Calculated properties

When V₂Ti₅C₂N₅ (R3m, No. 160) (biaxial ε_∥ = +3%, (0001) plane) is calculated with DFT-PBE, the cell length a is 3.086 Å, the lattice parameter c is 50.23 Å, the volumetric mass density is 5.232 g/cc, the ⟨d_NN⟩ is 2.132 Å, the minimum first-shell distance around N is 2.111 Å and the maximum first-shell bond length around nitrogen is 2.190 Å. When BiLiCs₂Br₆ (Fm-3m, No. 225) is calculated with DFT-PBEsol, the hole effective mass m_h* harmonically averaged over directions is 1.428 m_e. We ran PBE+D3 on GaAlAsSb (R3m) (+2% biaxial strain in the (10-10) plane) (remark: doubtful: the gap is so narrow that the bands may be crossed or inverted) and found that its calculated E_g^dir is 0.063 eV. When cubic perovskite caesium calcium fluoride (shear strain of +3.38% between the [110] and [001] directions) is calculated with DFT-PBEsol, the strain-induced change in total energy is 1.535 meV/atom and the shear stress is 0.794 GPa. We ran DFT (LDA) on SnNbS₂Se₂ (Cm, No. 8) and found that its V/N is 21.8 Å3/atom. We ran DFT-PBE on InSc₄N₅ (R-3m, No. 166) ((0001)-plane biaxial strain: +2.4%, cell clamped out of plane) and found that its strain-induced change in total energy is 19.15 meV/atom and its average in-plane stress (σ_xx + σ_yy)/2 (tensile > 0) is 10.53 GPa. We ran DFT (LDA) on bismuth monotelluride (BiTe) (P-3m1, No. 164) (biaxial ε_∥ = +2.4%, (0001) plane) and found that its V/N is 33.9 Å3/atom. Experimentally, unstrained BiTe (P-3m1) has a volume of 33.89 Å³/atom (diffraction). We ran DFT-PBE on DyCdSrSbO₆ (F-43m, No. 216) and found that its density of states within about 0.2 eV of the Fermi energy is 0.547 states/eV per atom, its spin polarisation near the Fermi level is -91.28 % and its maximum spin magnetic moment on a single atom is 4.953 μB. We ran PET-OMAD-S (machine-learned potential) on AlGaIn₂P₄ (Pmm2, No. 25) and found that its V/N is 22.7 Å3/atom. We ran TPSS on WCo3PtNi3 (P-4m2) (remark: doubtful: it includes the strain energy of another functional's geometry) and found that its E_form is -0.03 eV atom⁻¹. We ran DFT-PBEsol on wurtzite gallium monophosphide and found that its elastic constant C33 is 188.7 GPa and its elastic constant C44 is 42.45 GPa. We ran DFT-PBE on TaVC2 (P-6m2) (+1% uniaxial strain along [0001]) and found that its cell length a is 3.028 Å, its lattice parameter c is 5.116 Å, its volumetric mass density is 10.46 g/cc, its ⟨d_NN⟩ is 2.140 Å, its minimum first-shell distance around Ta is 2.222 Å and its maximum first-shell bond length around tantalum is 2.222 Å. When a sheet of PtSe2 is calculated with PBE+SOC, the electron affinity (EA) is 4.35 eV. We ran HSE06@PBE on LiF (Fm-3m) (-1% uniaxial strain along [001]) and found that its calculated E_g^dir is 11.07 eV. Experimentally, unstrained LiF (Fm-3m) has an optical gap of 12.61 eV (at an unstated temperature). When Ga₇N₂P₅ (R3m, No. 160) is calculated with DFT-PBEsol, the E_form is -0.28 eV atom⁻¹. We ran DFT (r2SCAN) on AuCuAg (I4mm, No. 107) (at 16 GPa) and found that its volumetric mass density is 14.44 g/cc and its ⟨d_NN⟩ is 2.601 Å. When wurtzite mercury(II) sulfide (P6₃mc, No. 186) is calculated with DFT-PBEsol (remark: doubtful), the Hill-averaged shear modulus G_H is 15.50 GPa, the Hill Young's modulus E_H is 42.81 GPa, the elastic constant C11 is 82.31 GPa, the elastic constant C12 is 53.23 GPa, the elastic constant C13 is 43.61 GPa and the elastic constant C33 is 92.79 GPa. We ran DFT-PBEsol on MoWTaP₃ (P3m1, No. 156) and found that its V/N is 14.6 Å3/atom. We ran HSE03 on an ultrathin sheet of CoC₂N₂S₂ (ΔL/L_0 = +6% along the in-plane direction orthogonal to a shortest lattice vector, other dimensions clamped) and found that its maximum spin magnetic moment on a single atom is 0.930 μB. When FeSb₂F₁₂ (I-42d, No. 122) is calculated with PBE+U, the total magnetic moment per atom is 0.27 μB/atom. When Ti₂ZrBa₃O₉ (P4/mmm, No. 123) (biaxial ε_∥ = -1.5%, (100) plane) is calculated with HSE03, the calculated E_gap is 3.01 eV. When CsCl-type rhodium aluminide is calculated with DFT (LDA), the ν (Hill average) is 0.301, the polycrystalline longitudinal sound velocity is 6.582 km/s, the isotropic aggregate V_S is 3.514 km/s and the θ_D from elastic constants is 499.0 K. When silicon(IV) oxide (SiO₂) (P6₄22, No. 181) (biaxial ε_∥ = -2.4%, (11-20) plane) is calculated with DFT-PBEsol, the CBM effective mass is 0.53 m_e. Experiment gives SiO2 (amorphous) an electron mass of 0.5 m_e (film, tunnelling effective mass, thermally grown thin oxide, Fowler-Nordheim tunnelling). When HgTaO3 (Pm-3m) is calculated with DFT-PBE, the ν (Hill average) is 0.347, the polycrystalline longitudinal sound velocity is 5.168 km/s, the isotropic aggregate V_S is 2.501 km/s and the θ_D from elastic constants is 354.0 K. When phosphorus(III) chloride (PCl₃) (R-3, No. 148) (at 1 GPa) is calculated with HSE06@PBE, the calculated E_g^dir is 5.011 eV. We ran DFT-PBE on monteponite (cadmium monoxide) and found that its volumetric mass density is 7.797 g/cc, its ⟨d_NN⟩ is 2.391 Å, its cell length a is 4.783 Å and its mean bond length between the Cd site and its 6 nearest neighbours is 2.391 Å. Experiment gives CdO (Fm-3m) a density of 8150 kg/m³ (cubic, 298 K) and a = 4.7 Å. When 2H-tungsten(IV) selenide (P6₃/mmc, No. 194) is calculated with rev-vdW-DF2, the elastic constant C33 is 50.03 GPa, the elastic constant C44 is 17.17 GPa and the ν (Hill average) is 0.201. Measurements on WSe2 (2H, P63/mmc) find a C33 of 52.1 GPa (few layers, 300 K, Raman spectroscopy with linear chain analysis) and a C44 of 18.6 GPa (few layers, 300 K, Raman spectroscopy with linear chain analysis). We ran DFT-PBE on an ultrathin sheet of ReMoSe₄ (under an in-plane biaxial strain of +1%) and found that its vacuum work function is 4.29 eV. When Cd₈Se₅Te₃ (P3m1, No. 156) (biaxial ε_∥ = -1%, (0001) plane) is calculated with Stillinger-Weber (force field), the V/N is 29.5 Å3/atom. We ran DFT-PBEsol on Ni₄Co₂FeMn (Pmm2, No. 25) (uniaxially strained by +2% along [100]) and found that its density of states within about 0.2 eV of the Fermi energy is 0.968 states/eV per atom, its spin polarisation near the Fermi level is -34.29 % and its maximum spin magnetic moment on a single atom is 3.138 μB. When NbWCP (Pmma) is calculated with SCAN (remark: doubtful: it includes the strain energy of another functional's geometry), the E_form is -0.12 eV atom⁻¹. We ran DFT (r2SCAN) on zirconium(IV) oxide (ZrO₂) (Ccce, No. 68) (fixed TiO₂ cell) and found that its static relative permittivity is 29.4. In the lab, unstrained ZrO2 (phase not stated) shows a static permittivity of 25.